Computed values

Q: What does PBEsol give for Pb4SnSe5 (I4/mmm) (+3% biaxial strain in the (001) plane, other dimensions held) (remark: doubtful: the gap is so narrow that the bands may be crossed or inverted)?
A: The computed VBM–CBM gap is 0.06 eV.

Task: estimate the PBE result for ZnHfTa2O8 (P2).
Answer: computed VBM–CBM gap 3.67 eV

Q: What does HSEsol give for AlGaSb2 (P-4m2, no. 115)?
A: The computed VBM–CBM gap is 1.36 eV.

Task: estimate the PBEsol result for high quartz (O2Si) (+2% isotropic strain within the (0001) plane).
Answer: computed VBM–CBM gap 5.44 eV
Experimentally, unstrained O2Si (amorphous, fused silica) has a band gap of 9.0 eV (298 K).

Q: What does PBEsol give for Ge3N8Sn3 (R3, no. 146) (-2.4% isotropic strain within the (0001) plane)?
A: The computed VBM–CBM gap is 0.87 eV.

Task: estimate the HSE06@PBE result for gamma-AlH3 (-4.5% isotropic strain within the (010) plane) (remark: doubtful: the step to a band edge, which was taken from another method's bands, may not hold here).
Answer: computed VBM–CBM gap 4.41 eV
Measurements on unstrained AlH3 (R-3c) find an optical gap of 3.72 eV (powder, UV-vis diffuse reflectance absorption edge).

Q: What does HSE06@PBE give for Ge6Se5Te (Cm, no. 8) (+1.2% axial strain in the [001] direction) (remark: doubtful: the step to a band edge, which was taken from another method's bands, may not hold here)?
A: The computed VBM–CBM gap is 0.38 eV.

Task: estimate the HSE06@PBE result for W3MoO12 (Pmm2) (+1.5% biaxial strain in the (100) plane).
Answer: computed VBM–CBM gap 1.98 eV